Calculations on NaMgPtH6 (F-43m, No. 216) with the learned potential PET-MAD, at its own relaxed structure and not DFT's yield a MLIP-relaxed volume of 9.22 Å^3/atom, an E_f (MLIP energies, MLIP-relaxed geometries) of -0.301 eV atom⁻¹ and a ML-potential decomposition energy (negative if stable, all structures relaxed with the same potential) of 67 meV atom⁻¹. Calculations on FeTi2N3 (R3m, No. 160) with the learned potential PET-OMATPES, at its own relaxed structure and not DFT's yield a MLIP-relaxed volume of 10.01 Å^3/atom, an E_f (MLIP energies, MLIP-relaxed geometries) of -1.285 eV atom⁻¹ and a ML-potential decomposition energy (negative if stable, all structures relaxed with the same potential) of 12 meV atom⁻¹. With the learned potential PET-OMATPES, at its own relaxed structure and not DFT's, we obtain for V3PS3 (P63/m) a MLIP-relaxed volume of 17.78 Å^3/atom, an E_f (MLIP energies, MLIP-relaxed geometries) of -1.077 eV atom⁻¹ and a ML-potential decomposition energy (negative if stable, all structures relaxed with the same potential) of 26 meV atom⁻¹. Calculations on Ba2Ni2GeP (Pnma, No. 62) with the learned potential PET-OMATPES, at its own relaxed structure and not DFT's yield a MLIP-relaxed volume of 23.71 Å^3/atom, an E_f (MLIP energies, MLIP-relaxed geometries) of -0.815 eV atom⁻¹ and a ML-potential decomposition energy (negative if stable, all structures relaxed with the same potential) of 1 meV atom⁻¹. Calculations on Li13Sb3Se2 (C2/m, No. 12) with the learned potential PET-MAD, at its own relaxed structure and not DFT's yield a MLIP-relaxed volume of 18.00 Å^3/atom, an E_f (MLIP energies, MLIP-relaxed geometries) of -0.934 eV atom⁻¹ and a ML-potential decomposition energy (negative if stable, all structures relaxed with the same potential) of 38 meV atom⁻¹. Calculations on Gd5Mg2Au10In3 (I4/mmm, No. 139) with the learned potential PET-OMATPES, at its own relaxed structure and not DFT's yield a MLIP-relaxed volume of 21.27 Å^3/atom, an E_f (MLIP energies, MLIP-relaxed geometries) of -0.767 eV atom⁻¹ and a ML-potential decomposition energy (negative if stable, all structures relaxed with the same potential) of 16 meV atom⁻¹. As measured, Na4P2O7 (P212121) has a volume of 13.09 Å³/atom (diffraction) and a formation enthalpy of -763.7 kcal/mol (298 K). With the learned potential PET-MAD, at its own relaxed structure and not DFT's, we obtain for Na4P2O7 (C2, No. 5) a MLIP-relaxed volume of 13.03 Å^3/atom, an E_f (MLIP energies, MLIP-relaxed geometries) of -2.380 eV atom⁻¹ and a ML-potential decomposition energy (negative if stable, all structures relaxed with the same potential) of 46 meV atom⁻¹. Calculations on Ca3Mn6NiAs6 (R-3, No. 148) with the learned potential PET-OMATPES, at its own relaxed structure and not DFT's yield a MLIP-relaxed volume of 20.67 Å^3/atom, an E_f (MLIP energies, MLIP-relaxed geometries) of -0.741 eV atom⁻¹ and a ML-potential decomposition energy (negative if stable, all structures relaxed with the same potential) of 65 meV atom⁻¹. Calculations on LiMg5As2N2 (P4/mmm, No. 123) with the learned potential PET-MAD, at its own relaxed structure and not DFT's yield a MLIP-relaxed volume of 14.45 Å^3/atom, an E_f (MLIP energies, MLIP-relaxed geometries) of -0.815 eV atom⁻¹ and a ML-potential decomposition energy (negative if stable, all structures relaxed with the same potential) of 74 meV atom⁻¹. When ZrPt (Cmcm) is measured, the formation enthalpy is -190 kJ/mol. When ZrPt (Pm-3m) is measured, the volume is 18.13 Å³/atom (diffraction). With the learned potential PET-MAD, at its own relaxed structure and not DFT's, we obtain for ZrPt (Fd-3m) a MLIP-relaxed volume of 19.20 Å^3/atom, an E_f (MLIP energies, MLIP-relaxed geometries) of -0.917 eV atom⁻¹ and a ML-potential decomposition energy (negative if stable, all structures relaxed with the same potential) of 294 meV atom⁻¹. With the learned potential PET-OMATPES, at its own relaxed structure and not DFT's, we obtain for ThCo3Pd2 (P6/mmm, No. 191) a MLIP-relaxed volume of 16.18 Å^3/atom, an E_f (MLIP energies, MLIP-relaxed geometries) of -0.298 eV atom⁻¹ and a ML-potential decomposition energy (negative if stable, all structures relaxed with the same potential) of 166 meV atom⁻¹. Calculations on TaNiB (Pnma, No. 62) with the learned potential PET-OMATPES, at its own relaxed structure and not DFT's yield a MLIP-relaxed volume of 10.86 Å^3/atom, an E_f (MLIP energies, MLIP-relaxed geometries) of -0.650 eV atom⁻¹ and a ML-potential decomposition energy (negative if stable, all structures relaxed with the same potential) of -18 meV atom⁻¹. With the learned potential PET-OMATPES, at its own relaxed structure and not DFT's, we obtain for MnCo2P2 (P4mm, No. 99) a MLIP-relaxed volume of 14.35 Å^3/atom, an E_f (MLIP energies, MLIP-relaxed geometries) of -0.457 eV atom⁻¹ and a ML-potential decomposition energy (negative if stable, all structures relaxed with the same potential) of 160 meV atom⁻¹. Calculations on Ba2Pb2Pa2O11 (Cmmm) with the learned potential PET-MAD, at its own relaxed structure and not DFT's yield a MLIP-relaxed volume of 16.88 Å^3/atom, an E_f (MLIP energies, MLIP-relaxed geometries) of -2.740 eV atom⁻¹ and a ML-potential decomposition energy (negative if stable, all structures relaxed with the same potential) of 73 meV atom⁻¹. With the learned potential PET-OMATPES, at its own relaxed structure and not DFT's, we obtain for ThCrH8 (Amm2, No. 38) a MLIP-relaxed volume of 7.47 Å^3/atom, an E_f (MLIP energies, MLIP-relaxed geometries) of -0.253 eV atom⁻¹ and a ML-potential decomposition energy (negative if stable, all structures relaxed with the same potential) of 47 meV atom⁻¹. Calculations on MnNi4Sn (F-43m, No. 216) with the learned potential PET-OMATPES, at its own relaxed structure and not DFT's yield a MLIP-relaxed volume of 12.62 Å^3/atom, an E_f (MLIP energies, MLIP-relaxed geometries) of -0.150 eV atom⁻¹ and a ML-potential decomposition energy (negative if stable, all structures relaxed with the same potential) of 81 meV atom⁻¹.